Compound  Symmetry  System  Method  Remark  Cell volume per atom [Å³/atom]  experiment
Bi2Rb  Fd-3m, #227  -  MACE-MPA-0 (machine-learned potential)  -  38  -
LaCuAl3  I4mm  -  HSE  -  20  -
Ta2MgBa3O9  P-3m1, #164  -  PET-MAD-S 1.6+D3(BJ) (machine-learned potential)  -  14  volume = 13.65 Å³/atom (diffraction)
MgSbSe2Br  C2/m, #12  -  HSE  -  27  -
PtIrSr2N2  Pmmm, #47  -  r2SCAN+rVV10  -  19  -
ordered RbI0.5Cl0.5  Amm2, #38  -  r²SCAN  -  43  -
ordered Ba0.5Ca0.5AuAg  P-3m1, #164  P = 2 GPa  r²SCAN  -  25  -
zincblende CdO  -  P = 12 GPa  optB88-vdW  -  15  CdO (Fm-3m) at ambient pressure: volume = 12.94 Å³/atom (diffraction)
GaAl3As3Bi  R3m, #160  -  GGA-PBEsol  -  25  -
SnHgCu2Te4  I-42m, #121  -  GGA-PBEsol  -  29  -
SnMg3SrN4  Cm, #8  under biaxial strain of +1.5% in the (001) plane  HSE  -  14  -
ordered Ga0.75Al0.25P0.25As0.75  Pmm2, #25  under biaxial strain of +0.5% in the (001) plane  DFT-LDA  -  22  -
InSe  Pnnm  -  DFT-LDA  -  24  -
AgGeSeS2  C2/m, #12  under biaxial strain of -1.5% in the (001) plane  HSE06+D3(BJ)  -  22  -
Zn2SiO4  I-42d  -  PET-OMat-S (machine-learned potential)  -  12  Zn2SiO4 (R-3): volume = 12.46 Å³/atom (diffraction)
AgNiTe  F-43m, #216  -  DFT-LDA  -  18  -
NiSnF6  R-3  -3% uniaxial strain along [0001]  vdW-DF-C09  doubtful: it relaxed to a cell whose proportions differ from the given one's by over 8%  12  unstrained NiSnF6 (R-3): volume = 13.18 Å³/atom (diffraction)
MgSiPSb  Cc, #9  -  GGA-PBEsol  -  25  -
BeCdSSe  P3m1, #156  -  GGA-PBEsol  -  21  -
In5Ga3Sb8  R3m  -  PET-OMAD-S (machine-learned potential)  -  32  -
Y3Co2Ga  P4/mmm  -  GGA-PBEsol  -  19  -
GaAgSiSe4  I-4, #82  -  WC  -  24  -
ordered Ge0.5Si1.5C3  Cm, #8  P = 15 GPa  DFT-LDA  -  9  -
ordered Hg0.4Zn0.6S0.8Se0.2  R3m, #160  -  DFT-LDA  -  22  -